Computed values

ScYBiAlO6 (space group R3); PBE; bulk modulus B: 146 GPa
Cu2CdGeSe4 (space group I-42m); PBE (remark: without LO-TO splitting); highest phonon wavenumber at q = 0 (without LO–TO splitting): 246 cm^-1; vs observed: Cu2CdGeSe4 (Pmn21): highest zone-centre phonon 277 cm⁻¹ (powder, 295 K, micro-Raman)
ordered TiS1.5Te0.5 (space group P3m1), on the lattice of Mo2S3Te; vdW-DF-cx; magnetization M: 0.00 Bohr magnetons per atom
TiSnS2Se2, sheet; PET-OMat-S (machine-learned potential); ΔE_f: -0.73 eV per atom
TiTa2NbC4 (space group P2/m); r2SCAN; electronic density of states near the Fermi level (within about 0.2 eV): 0.308 states/eV per atom
CaSe2 (space group I4/mmm), +1% uniaxial strain along [001]; PET-MAD-S 1.6+D3(BJ) (machine-learned potential); average volume per atom: 26.3 Å³ per atom
RbFe2S3 (space group Cmcm), +1.6% uniaxial strain along [100]; PBE; magnetization M: 0.17 Bohr magnetons per atom
spinel CdAl2O4; GLLB-SC; calculated direct band gap: 5.048 eV
CaCl2, 2D sheet, -3% uniaxial strain in its plane, at right angles to a shortest lattice vector; r²SCAN+D3(BJ); electron affinity χ: 2.26 eV
beta-V2N (space group P-31m); optB88-vdW; electronic density of states near the Fermi level (within about 0.2 eV): 0.553 states/eV per atom
rock-salt LiH, +3.6% shear strain between [110] and [001]; PBEsol; ΔE vs. the undeformed cell: 1.548 meV/atom; shear stress component: 1.755 GPa
InGaPSb (space group Pmm2); PBE; a-axis length: 4.253 Å; b: 4.316 Å; unit-cell parameter c: 6.124 Å; density: 4.982 g/cm³; ⟨d_NN⟩: 2.559 Å; shortest bond length from In to its first coordination sphere: 2.608 Å